DFT results

In₂SbBi, two-dimensional structure
functional: PBEsol
cell length a: 4.770 Å
height difference Δz between the highest and lowest atoms: 13.54 Å

trigonal In₃Ga₃P₄As₂ (P3m1)
functional: PBE
cell length a: 4.094 Å
lattice parameter c: 20.33 Å

HfMoN2 (P-6m2), C substituting for N, 5.56% C
functional: PBE
cell length a: 3.007 Å
lattice parameter c: 5.561 Å
average distance from the impurity site to the 6 nearest atoms: 2.211 Å
ΔV_atom/V_atom: 0.173 %

monoclinic V₂TaTiC₄ (P2/c)
functional: PBE
cell length a: 5.240 Å
b-axis lattice constant: 6.073 Å
lattice parameter c: 5.253 Å
conventional-cell β: 109.5 °

W2B (I4/mcm), Mo substituting for W, under -2% of biaxial strain in the (001) plane, 1 in 16
functional: PBE
cell length a: 5.470 Å
lattice parameter c: 4.885 Å
average distance from the impurity site to the 15 nearest atoms: 2.756 Å
ΔV_atom/V_atom: -0.066 %

monoclinic GaAl₄P₅ (Cm), Cd_Al (site 1 of 4), 1 in 12
functional: PBE
cell length a: 6.765 Å
b-axis lattice constant: 3.906 Å
lattice parameter c: 16.16 Å
average distance from the impurity site to the 4 nearest atoms: 2.538 Å
ΔV_atom/V_atom: 1.385 %

GaS, two-dimensional structure
functional: PBEsol
cell length a: 3.586 Å
height difference Δz between the highest and lowest atoms: 4.653 Å

orthorhombic PtPdSi₂ (Pmc2₁), under -2% of biaxial strain in the (001) plane (on the ordered crystal's own axes)
functional: PBE
cell length a: 3.487 Å
b-axis lattice constant: 5.977 Å
lattice parameter c: 5.736 Å

hexagonal LaRu₃Si₂ (P6/mmm)
functional: PBEsol
cell length a: 5.597 Å
lattice parameter c: 3.621 Å
density ρ: 8.424 g/cc
⟨dNN⟩: 2.561 Å
Si–neighbour distance averaged over the 6 closest atoms: 2.426 Å
expt.: a = 5.676, c = 3.558 Å (powder XRD at room temperature)

orthorhombic W₂GeSi₃ (Fdd2), Ga_Si (next to 3 Ge, 2 Si and 5 W), 1 in 12
functional: LDA
cell length a: 6.441 Å
b-axis lattice constant: 6.436 Å
lattice parameter c: 15.84 Å
average distance from the impurity site to the 10 nearest atoms: 2.650 Å
ΔV_atom/V_atom: 0.593 %

Cs4RbF5 (C2/m)
functional: PBE
cell length a: 14.17 Å
b-axis lattice constant: 4.268 Å
lattice parameter c: 10.47 Å
density ρ: 4.290 g/cc
⟨dNN⟩: 2.971 Å
conventional-cell β: 119.5 °

rhombohedral Zr₂Rh₂BiSb (R3m)
functional: PBE
cell length a: 4.510 Å
lattice parameter c: 22.16 Å

tetragonal HfTaO₄ (P4/mmm)
functional: PBEsol
cell length a: 3.548 Å
lattice parameter c: 4.930 Å
density ρ: 11.33 g/cc
⟨dNN⟩: 2.150 Å
Hf–neighbour distance averaged over the 8 closest atoms: 2.175 Å

monoclinic GaAl₃S₆ (Cm)
functional: PBEsol
cell length a: 15.24 Å
b-axis lattice constant: 3.597 Å
lattice parameter c: 6.956 Å
density ρ: 3.065 g/cc
⟨dNN⟩: 2.287 Å
conventional-cell β: 102.9 °

tetragonal NbP (I4₁md), Se_P, 1 in 18
functional: PBEsol
cell length a: 3.318 Å
lattice parameter c: 11.37 Å
average distance from the impurity site to the 6 nearest atoms: 2.570 Å
ΔV_atom/V_atom: 0.638 %

monoclinic InGaAlAs₃ (Cm)
functional: PBE
cell length a: 13.80 Å
b-axis lattice constant: 4.162 Å
lattice parameter c: 5.889 Å

α-SnO (P4/nmm)
functional: r2SCAN+D3(BJ)
cell length a: 3.795 Å
lattice parameter c: 4.784 Å
expt.: a = 3.79, c = 4.83 Å (romarchite)

Ag, (0001) film, about 14 Å thick
functional: PBE
cell length a: 2.939 Å
⟨dNN⟩: 2.923 Å
height difference Δz between the highest and lowest atoms: 11.91 Å

Mg2AgZn (Fm-3m)
functional: PBE
cell length a: 6.639 Å
density ρ: 5.036 g/cc
⟨dNN⟩: 2.875 Å
shortest interatomic distance: 2.875 Å

AuCd-type MoPt, Au_Pt, 6.25% Au
functional: PBEsol
cell length a: 4.461 Å
b-axis lattice constant: 2.722 Å
lattice parameter c: 4.918 Å
average distance from the impurity site to the 12 nearest atoms: 2.787 Å
ΔV_atom/V_atom: 0.394 %

monoclinic WMo₂S₆ (Cm)
functional: PBE+D3(BJ)
cell length a: 12.14 Å
b-axis lattice constant: 3.154 Å
lattice parameter c: 9.438 Å

CuPt-ordered InGaSb₂
functional: PBEsol
cell length a: 4.468 Å
lattice parameter c: 21.94 Å

orthorhombic InGaAsSb (Pmm2), Cd_In, under -1.5% of biaxial strain in the (001) plane ({001} on the underlying tetragonal axes), 12.5% Cd
functional: PBEsol
cell length a: 4.226 Å
b-axis lattice constant: 4.260 Å
lattice parameter c: 6.256 Å
average distance from the impurity site to the 4 nearest atoms: 2.683 Å
ΔV_atom/V_atom: 0.622 %

In2O3 (C2/m)
functional: PBEsol
cell length a: 12.09 Å
b-axis lattice constant: 3.305 Å
lattice parameter c: 6.835 Å
density ρ: 7.034 g/cc
⟨dNN⟩: 2.082 Å
conventional-cell β: 106.3 °
expt.: In2O3 (cubic, Tl2O3 type, Ia-3): density 7.143 g/cm³